DFT results

LDA gives a nanosheet of NiO (nickel oxide) a work function of 5.21 eV.
Experiment gives unstrained InGaO3 (β-Ga2O3 type, C2/m) a band gap of 3.3 eV (approximate). AM05 gives InGaO3 (#155) (+0.75% [0001] uniaxial strain) a calculated smallest direct gap of 1.775 eV.
HSE06@PBE gives cubic perovskite potassium niobate ((110) plane strained biaxially by -0.75%) a calculated band gap of 3.35 eV.
HSE06@PBE gives Ga4GeSe8 (C2/m) a calculated smallest direct gap of 0.781 eV.
PBE predicts that Na4GeCS6 (#8) has a formation energy of -0.62 eV/atom.
optB88-vdW predicts that Ta2W2Ti (#8) (-1.2% [001] uniaxial strain) has a density of states within about 0.2 eV of the Fermi level of 1.122 states/eV per atom.
PBEsol gives AlGaInP3 (#156) ((0001) plane strained biaxially by +2%) a mean electron effective mass of 0.12 m_e.
rigid-ion Morse (force field) gives TiAl2CaO6 (#123) a lowest optical phonon at the zone centre (negative if imaginary) of -244.1 cm⁻¹.
PBEsol predicts that RuO2 (P42/mnm) has a density of states within about 0.2 eV of the Fermi level of 0.584 states/eV per atom.
PBEsol gives CsLiTe2 (P63/mmc) (at 1.5 GPa) a lattice constant a of 4.672 Å, a lattice constant c of 15.01 Å, a density of 4.624 g/cm³, a mean distance to the nearest neighbour of 3.024 Å and a mean distance from the Cs site to its 6 nearest neighbours of 3.600 Å.
PBEsol predicts that WHfO4 (#123) has a volume of 10.1 Å³/atom.
LDA gives TiMoCN (#123) a formation energy of -0.89 eV/atom.
HSE06 gives LaTaO4 (lanthanum tantalate) (#115) a calculated smallest direct gap of 4.127 eV.
PBEsol gives matlockite-type SrFBr (P4/nmm) (+1.8% shear strain between [001] and [110]) a hole mass (harmonic mean over directions) of 1.117 m_e, an energy relative to the unstrained cell of 0.602 meV/atom and a shear stress of 0.505 GPa.
PBEsol predicts that Al2InCo6Fe3 (#71) has a lattice constant a of 4.028 Å, a lattice constant b of 5.747 Å, a lattice constant c of 12.09 Å, a density of 8.184 g/cm³, a mean distance to the nearest neighbour of 2.420 Å and a shortest distance from In to its first shell of neighbours of 2.531 Å.
In the lab, CeO2 (Fm-3m) shows a smallest direct gap of 3.27 eV (cubic fluorite, powder, UV-vis absorption). HSE06 gives ceria (CeO2) (Fm-3m) a calculated smallest direct gap of 3.764 eV.